Hf2ZrTi2N5 (space group Imm2), +1% biaxial strain in the (001) plane by vdW-DF-cx -> mean atomic volume 11.0 Å3/atom
α-Zr (space group P63/mmc) by GGA-PBEsol -> density of states within about 0.2 eV of the Fermi energy 1.012 states/eV per atom, ΔE vs. BCC -63.80 meV per atom
LiAuTaCl6 (space group R3), -2% uniaxial strain along [1-100] by LDA (remark: doubtful: the average over energy may be far from the value at the Fermi level itself, and can even change the other way) -> density of states within about 0.2 eV of the Fermi energy 0.606 states/eV per atom
Sr5Mn2BiO10 (space group I4/mmm) by r²SCAN -> maximum local spin moment 3.340 μB
calcite-type ScBO₃, +1.2% isotropic strain within the (0001) plane by MACE-MPA-0 (machine-learned potential) -> mean atomic volume 10.4 Å3/atom; vs experiment: unstrained ScBO3 (R-3c): volume = 9.93 Å³/atom (diffraction)
Ti₂LuNaO₆ (space group Amm2) by GGA-PBE -> mean atomic volume 11.9 Å3/atom
GeBi₂Te₄, isolated sheet, +2% uniaxial strain along the shortest lattice vector by PW91 -> average electron effective mass 0.13 mₑ
ordered Ta₀.₄Nb₀.₆N (space group R3̄m) by LAK -> density of states within about 0.2 eV of the Fermi energy 0.450 states/eV per atom